{"compound": "GaCoMnTi", "space_group": "F-43m", "method": "AM05", "net magnetic moment μ [μB/atom]": 0.23}
{"compound": "ThSi2-type YSi2", "method": "PET-OMat-S (machine-learned potential)", "remark": "without LO-TO splitting", "highest-frequency Γ mode without LO–TO splitting [1/cm]": 392}
{"compound": "C15 Co2Zr", "method": "r2SCAN", "atomic volume [Å^3/atom]": 13.3, "experiment": "volume 13.89 Å³/atom (diffraction)"}
{"compound": "TiGe2O6", "space_group": "P-31m", "method": "MACE-MPA-0 (machine-learned potential)", "heat of formation [eV per atom]": -2.19}
{"compound": "PtNp", "space_group": "Cmcm", "system": "+2% isotropic strain within the (001) plane", "method": "PBEsol", "a-axis lattice constant [angstrom]": 3.989, "b lattice parameter [angstrom]": 10.50, "unit-cell parameter c [angstrom]": 4.107, "mass density [g/cc]": 16.69, "mean nearest-neighbour distance [angstrom]": 2.826, "d_min(Pt–first shell) [angstrom]": 2.826}
{"compound": "ordered Sn1.5Si1.5Pb2", "space_group": "Imm2", "method": "PET-OMAD-S (machine-learned potential)", "atomic volume [Å^3/atom]": 32.1}
{"compound": "SnTeS4", "space_group": "P2/m", "system": "+4.5% shear strain between [100] and [010]", "method": "r2SCAN+D3(BJ)", "strain energy E_s [meV/atom]": 1.375, "shearing stress (τ) [GPa]": 0.409}
{"compound": "Ir2RuSi2", "space_group": "P-3m1", "method": "r2SCAN", "remark": "without LO-TO splitting", "highest-frequency Γ mode without LO–TO splitting [1/cm]": 381}
{"compound": "V2LaSi2C", "space_group": "P4/mmm", "method": "PBEsol", "N(E) within ~0.2 eV of E_F [states/eV per atom]": 0.611}
{"compound": "CuIr6Fe", "space_group": "P4/mmm", "system": "-3.6% strain applied along the [110] axis", "method": "SOGGA", "net magnetic moment μ [μB/atom]": 0.00}
{"compound": "ordered Sn0.2Ge0.2Si0.6", "space_group": "C2/m", "method": "revTPSS", "remark": "doubtful", "average electron effective mass [m₀]": 0.24}
{"compound": "PtFe7", "space_group": "Pmmm", "method": "v2-sregTM", "N(E) within ~0.2 eV of E_F [states/eV per atom]": 0.597, "DOS spin polarization near E_F [%]": -24.61, "largest single-site spin moment (m_max) [μB]": 2.812}
{"compound": "CuS", "space_group": "C2/m", "method": "PBEsol+DMFT", "long-time d-shell moment in the paramagnet (maximum over sites) [μB]": 0.013, "largest instantaneous d-shell magnetic moment [μB]": 0.433, "quasi-particle mass in units of the bare band mass": 1.004}
{"compound": "Ga2TeSe", "space_group": "P-3m1", "system": "at 4 GPa", "method": "HSE06+D3", "a-axis lattice constant [angstrom]": 3.830, "unit-cell parameter c [angstrom]": 31.30, "mass density [g/cc]": 5.781, "mean nearest-neighbour distance [angstrom]": 2.465, "d_min(Se–first shell) [angstrom]": 2.464, "distance from Se to its farthest first-shell neighbor [angstrom]": 2.466}
{"compound": "Pb2CaTe3", "space_group": "Immm", "method": "PBEsol", "atomic volume [Å^3/atom]": 32.9}
{"compound": "Al4AgCu3O8", "space_group": "R-3m", "method": "HSE06", "a-axis lattice constant [angstrom]": 5.725, "unit-cell parameter c [angstrom]": 17.29, "mass density [g/cc]": 5.425, "mean nearest-neighbour distance [angstrom]": 1.890}
{"compound": "ordered Ga0.5Al0.5Sb", "space_group": "Cm", "method": "MACE-MPA-0 (machine-learned potential)", "remark": "without LO-TO splitting", "highest-frequency Γ mode without LO–TO splitting [1/cm]": 288}
{"compound": "AlGa6La", "space_group": "P4/mmm", "method": "PBEsol", "atomic volume [Å^3/atom]": 19.9}
{"compound": "GaY3Se4S2", "space_group": "P1", "system": "+2.4% isotropic strain within the (001) plane", "method": "r2SCAN", "distance from Ga to its farthest first-shell neighbor [angstrom]": 2.440, "strain component in the direction normal to (001) [%]": -2.040}
{"compound": "In2Al2PSb3", "space_group": "P-4m2", "method": "r2SCAN", "average electron effective mass [m₀]": 0.08}
{"compound": "Ti4SnS10", "space_group": "C2/m", "method": "HSE06+D3", "a-axis lattice constant [angstrom]": 13.17, "b lattice parameter [angstrom]": 3.446, "unit-cell parameter c [angstrom]": 13.47, "mass density [g/cc]": 3.428, "mean nearest-neighbour distance [angstrom]": 2.401, "β (conventional cell) [°]": 90.01}
{"compound": "ZnMg3Cu4Ag", "space_group": "Fmm2", "method": "PET-MAD-S 1.6 (machine-learned potential)", "atomic volume [Å^3/atom]": 14.8}
{"compound": "MoNb4Ti", "space_group": "F-43m", "method": "TPSS", "N(E) within ~0.2 eV of E_F [states/eV per atom]": 1.081}
{"compound": "In4P", "space_group": "P-3m1", "method": "PBEsol", "heat of formation [eV per atom]": -0.01}